Calculated properties

Within r2SCAN meta-GGA, Dy13Tl2 in C2/m is found to have a mean atomic volume of 29.9 Å^3/atom.
Sm2RhGe3 (111) in Fmmm was studied in r2SCAN meta-GGA, where its work function Φ equals 3.60 eV.
Within HSE06 hybrid DFT, CuZn18W17N36 in P3m1 is found to have a theoretical bandgap of 0.26 eV.
Within r²SCAN+rVV10, KAgO in I4/mmm is found to have a mean atomic volume of 21.4 Å^3/atom. In the lab, it shows a volume of 22.40 Å³/atom (diffraction).
Within r2SCAN meta-GGA, the (100) surface of GaV3O9 in C2/c is found to have a DFT-r2SCAN H2O adsorption energy of -1.30 eV.
Within r²SCAN+U, with HSE06's ε∞, MnSc2O4 in Fd-3m is found to have an ε(0) of 14.7.
Mg2NF in I41/amd was studied in HSE06 hybrid DFT, where its theoretical smallest direct band-gap energy Eg,dir equals 3.70 eV.
CaBi2Te4 in R-3m was studied in r²SCAN+rVV10 (remark: no self-trapped carrier was found), where its energy gain upon hole self-trapping equals 0.00 eV.